Simulation summary

Within GGA-PBEsol, FeKCsGeTe4 (I222) is found to have an aggregate compressional wave velocity VP of 2.467 km/s, a polycrystalline transverse sound velocity of 1.317 km/s and a θD from the mean sound velocity of 135.8 K. Within GGA-PBEsol, ordered AgAlSe1.5Te0.5 (C2) (-2% biaxial strain parallel to (001)) (remark: without LO-TO splitting) is found to have a highest optical phonon frequency at Γ of 358 cm-1. Sb2S2Se (R-3m) was studied in r2SCAN+D3(BJ), where its cell volume per atom equals 25.1 A^3/atom. Within rev-vdW-DF2, AlBP2 (P3m1) (on the lattice of GaBP2) is found to have a computed minimum vertical band gap of 0.920 eV. B4P3N (Imm2) (+1% biaxial strain parallel to (010)) was studied in rVV10, where its strain energy Es equals 5.112 meV/atom and its direction-averaged in-plane stress σip (positive for tension) equals 5.355 GPa. Within r²SCAN, SnGe2O6 (P-31m) is found to have a mass per unit volume of 6.569 g/cm3, an average distance from each atom to its closest neighbor of 1.905 angstrom, a lattice parameter a of 4.873 angstrom, a c lattice constant of 4.425 angstrom and an average distance from the Sn site to its 6 nearest neighbors of 2.090 angstrom. cubic antiperovskite Ca3GeO was studied in r2SCAN+rVV10, where its cell volume per atom equals 20.6 A^3/atom. Experiment gives it a volume of 21.14 Å³/atom (diffraction). AlRuBiLaO6 (R3) was studied in r²SCAN, where its magnetic moment equals 0.10 μ_B/atom. zinc blende ZnO was studied in HSE, where its computed band gap Eg equals 2.23 eV. Experimentally, it has a band gap of 3.27 eV (zinc blende). D022 Ni3Ta (I4/mmm) (-2.4% biaxial strain parallel to (001)) was studied in r²SCAN, where its lowest q = 0 optical phonon frequency ν_opt (minus sign if imaginary) equals 158.3 cm-1. Al2MgSe4 (I-42m) (-1.5% biaxial strain parallel to (001)) was studied in r²SCAN, where its cell volume per atom equals 24.9 A^3/atom. InGa2N2Sb (Cm) was studied in HSE12s (remark: doubtful: it relaxed to a cell whose proportions differ from the given one's by over 8%), where its computed band gap Eg equals 0.00 eV. MoHfSi2C4 (P3m1) (-1% biaxial strain parallel to (0001)) was studied in r2SCAN+SOC (remark: doubtful: the average over energy may be far from the value at the Fermi level itself, and can even change the other way), where its near-Fermi-level density of states (DOS, window half-width ≈ 0.2 eV) equals 0.363 states/eV per atom. ordered In0.5Al0.5Sb (P-4m2) (+1.6% biaxial strain parallel to (001)) was studied in HSE, where its lattice parameter a equals 4.565 angstrom, its c lattice constant equals 12.51 angstrom, its mass per unit volume equals 4.910 g/cm3, its average distance from each atom to its closest neighbor equals 2.751 angstrom, its shortest Al–neighbor distance in the first coordination shell equals 2.707 angstrom and its longest Al bond length in the first coordination shell equals 2.717 angstrom. ordered Cs0.5K0.5MgSb0.25As0.75 (I4mm) (biaxially strained by +1.5% in the (001) plane, cell otherwise fixed) was studied in PET-OMAD-S (machine-learned potential), where its lowest q = 0 optical phonon frequency ν_opt (minus sign if imaginary) equals 50.59 cm-1. GaNi6Hf (P4/mmm) was studied in PET-OMat-S (machine-learned potential), where its E_f equals -0.42 eV atom⁻¹.